Ta₇WC₆Si₂ in Cm
functional: DFT-PBE
V/N: 12.8 Å³/atom

HfNb₃O₈ in Immm, at a pressure of 6 GPa
functional: DFT-PBE
V/N: 11.9 Å³/atom

MgGeSi2P4 in I-4
functional: DFT (LDA)
V/N: 19.7 Å³/atom

NiFe₂ in Fm-3m
functional: DFT-PBEsol
V/N: 13.1 Å³/atom

Pb₂InNbO₆ in P4/mmm
functional: DFT (LDA)
V/N: 13.3 Å³/atom

AlBBi₂ in R3m, at a pressure of 3 GPa
functional: DFT-r2SCAN
V/N: 25.6 Å³/atom

ordered In₀.₇₅Ga₀.₂₅P in Amm2, ε_biax = -1.5% in the (001) plane
functional: PET-MAD-S 1.6 (machine-learned potential)
V/N: 24.0 Å³/atom

rock-salt BaO
functional: DFT-r2SCAN
V/N: 21.3 Å³/atom

ordered PtGe₀.₂₅Si₀.₇₅ in R3m
functional: DFT-PBEsol
V/N: 15.1 Å³/atom

CdGa₂O₄ spinel, +2% uniaxial strain parallel to [110]
functional: DFT-PBE
V/N: 12.0 Å³/atom

Sc4Ga3PN8 in Pm
functional: DFT-PBE
V/N: 12.8 Å³/atom

W₃ReS₄Se₄ in P3m1
functional: r2SCAN+D3(BJ)
V/N: 19.1 Å³/atom

MnFe3 in P-6m2
functional: MEAM (force field)
V/N: 11.9 Å³/atom

LaYTi₂O₆ in Pm
functional: DFT-PBE
V/N: 13.2 Å³/atom

K₅AuO₂I₂ in Pbam, at a pressure of 1 GPa
functional: DFT-PBEsol
V/N: 26.0 Å³/atom
expt.: K5AuO2I2 (Pbam) at ambient pressure: volume 27.84 Å³/atom (diffraction)

ordered Sn₀.₅Ge₀.₅S₀.₂₅Se₀.₇₅ in R-3m, ε_biax = +0.8% in the (0001) plane
functional: PET-MAD-S 1.6 (machine-learned potential)
V/N: 24.4 Å³/atom

CoAg in P-6m2, -3% biaxial strain in the (11-20) plane
functional: DFT-PBEsol
V/N: 13.4 Å³/atom

Ti₂VS₄Se₂ in P3m1, ε_biax = -1% in the (0001) plane
functional: PBE+D3(BJ)
V/N: 18.1 Å³/atom

Cd₆Te₅Se in P31m
functional: DFT-r2SCAN
V/N: 34.1 Å³/atom

AgIn in Pm-3m
functional: optB88-vdW
V/N: 21.9 Å³/atom

CsRbScTlCl₆ in F-43m
functional: rev-vdW-DF2
V/N: 33.2 Å³/atom

CaAu₂ZrSe₄ in I-4m2
functional: DFT-PBE
V/N: 24.8 Å³/atom

NiMn in R-3m
functional: DFT (LDA)
remark: doubtful
V/N: 10.0 Å³/atom
expt.: NiMn (P4/mmm): volume 11.89 Å³/atom (diffraction)

PbSi₂C₂Sn in Imm2, at a pressure of 3 GPa
functional: DFT-PBEsol
V/N: 17.1 Å³/atom

LiCu₂ in I4/mmm
functional: DFT-PBE
V/N: 12.6 Å³/atom

wurtzite CdTe, initially wurtzite
functional: DFT-PBE
V/N: 36.3 Å³/atom
expt.: CdTe (F-43m): volume 34.01 Å³/atom (diffraction)

TiNbSi₄ in Amm2
functional: DFT-PBEsol
V/N: 14.4 Å³/atom

ordered Hf₀.₅Zr₀.₂₅Ti₀.₂₅O₂ in Cmmm
functional: PET-OMat-S (machine-learned potential)
V/N: 12.3 Å³/atom

M'-YTaO₄, ε_biax = +1.2% in the (010) plane
functional: PET-OMAD-S (machine-learned potential)
V/N: 12.3 Å³/atom
expt.: unstrained YTaO4 (P2/c): volume 12.21 Å³/atom (diffraction)

LaMnZn₂ in P4/mmm, NSP calculation
functional: DFT-PBE
V/N: 18.2 Å³/atom

TiCrC2 in Fd-3m
functional: DFT-PBE
V/N: 9.3 Å³/atom

GeSiN₂O in Cm, -1.2% uniaxial strain parallel to [001]
functional: PET-OMAD-S (machine-learned potential)
V/N: 12.7 Å³/atom